MoSCl3 (C2/c): theory against experiment

Volume. Calculations give 23.97 Å³/atom with r2SCAN+U+rVV10 and 24.02 Å³/atom with r2SCAN+D4. Measurements give 23.46 Å³/atom (293 K, diffraction).